SCAN gives cubic columbium carbide a volume of 11.2 Å^3/atom. Experiment gives it a volume of 11.16 Å³/atom (diffraction).

MEAM (force field) gives CoNiAl2 (P21) (pressure: 6 GPa) a volume of 12.0 Å^3/atom.

Stillinger-Weber (force field) predicts that Hg3SeTe2 (I-4m2) has a volume of 31.8 Å^3/atom.

LDA predicts that TaMoCo4Ni2 (Amm2) (-0.8% biaxial strain in the (010) plane) has a volume of 11.0 Å^3/atom.

PET-MAD-S 1.6 (machine-learned potential) gives Sn2CGe (Cm) a volume of 21.6 Å^3/atom.

GGA-PBEsol predicts that Ta2HfC3 (I4/mmm) has a volume of 11.3 Å^3/atom.

Tersoff (force field) predicts that ordered Ge0.75Si0.25 (R-3m) has a volume of 21.9 Å^3/atom.

SevenNet-0 (machine-learned potential) predicts that anatase-type SnO2 (I41/amd) has a volume of 14.2 Å^3/atom. Measurements on SnO2 (P42/mnm) find a volume of 11.92 Å³/atom (diffraction).

PET-MAD-S 1.6 (machine-learned potential) predicts that ordered AlP0.25As0.5Sb0.25 (Pmm2) (+1.6% uniaxial strain parallel to [100]) has a volume of 24.0 Å^3/atom.

CHGNet 0.3.0 (machine-learned potential) predicts that KCuZrS3 (Cmcm) has a volume of 22.1 Å^3/atom.

GGA-PBEsol gives CsCl-type MgAg a volume of 17.7 Å^3/atom. Experimentally, MgAg (Pm-3m) has a volume of 18.00 Å³/atom (diffraction).

WC gives KCdSb (P4/nmm) a volume of 31.1 Å^3/atom.

PET-OMat-S (machine-learned potential) gives LaOs3Si2 (P6/mmm) (+2% uniaxial strain along [11-20]) a volume of 17.2 Å^3/atom.

r²SCAN+SOC gives BaSrHfSnO6 (Pmmm) (-1.6% uniaxial strain parallel to [010]) a volume of 13.9 Å^3/atom.

BLYP gives KBiHf2O6 (Pmm2) (pressure: 10 GPa) a volume of 13.9 Å^3/atom.

CHGNet 0.3.0+D3(BJ) (machine-learned potential) predicts that LiAsF6 (lithium hexafluoroarsenate(V)) (R-3) has a volume of 11.6 Å^3/atom.

MACE-MPA-0 (machine-learned potential) gives MoO2 (Fm-3m) a volume of 10.7 Å^3/atom. When MoO2 (P21/c) is measured, the volume is 10.96 Å³/atom (diffraction).

PET-MAD-S 1.6 (machine-learned potential) gives ordered PtGe0.5Si0.5 (Pmc21) a volume of 15.8 Å^3/atom.

rev-vdW-DF2 predicts that Ge2Ga2Te5 (P-3m1) (+0.8% biaxial strain parallel to (0001)) has a volume of 27.3 Å^3/atom.

PET-MAD-S 1.6 (machine-learned potential) predicts that Pt4Pd (R-3m) (+0.8% biaxial strain parallel to (0001)) has a volume of 15.4 Å^3/atom.

PET-OMat-S (machine-learned potential) gives PdAuSn2 (P-3m1) (+1.5% uniaxial strain parallel to [0001]) a volume of 22.2 Å^3/atom.

GGA-PBEsol gives rock-salt TiN (Fm-3m) a volume of 9.3 Å^3/atom. In experiments on it, the volume is 9.49 Å³/atom (diffraction).

GGA-PBEsol predicts that PdNiGe2 (P21/m) has a volume of 14.5 Å^3/atom.

LDA gives Ba2TiSnO6 (P4/mmm) a volume of 13.1 Å^3/atom.

GGA-PBE gives IrPt2NiSi4 (Pm) (-0.75% biaxial strain in the (100) plane) a volume of 14.3 Å^3/atom.

revPBE predicts that ScAlO3 (scandium orthoaluminate) (R32) (pressure: 2 GPa) has a volume of 10.4 Å^3/atom. When ScAlO3 (Pnma) at ambient pressure is measured, the volume is 9.30 Å³/atom (293 K, diffraction).

SevenNet-l3i5+D3(BJ) (machine-learned potential) predicts that ordered Al0.5Sc0.25In0.25N (P2/m) (+0.8% uniaxial strain parallel to [001]) has a volume of 10.1 Å^3/atom.

MACE-MPA-0 (machine-learned potential) predicts that MnCoNi (P3m1) has a volume of 11.4 Å^3/atom.

r²SCAN gives Ga2BAs3 (P3m1) (pressure: 1 GPa) a volume of 19.5 Å^3/atom.

PET-OMat-S (machine-learned potential) predicts that ordered Ta0.5Nb0.5Co2 (F-43m) (-0.8% uniaxial strain parallel to [001]) has a volume of 12.6 Å^3/atom.

r²SCAN gives ordered SrHf0.5Ti0.5O3 (Amm2) (+1.5% biaxial strain parallel to (100)) a volume of 13.4 Å^3/atom.

PET-MAD-S 1.6 (machine-learned potential) predicts that W2Mo (Fmmm) (-0.75% uniaxial strain parallel to [010]) has a volume of 15.8 Å^3/atom.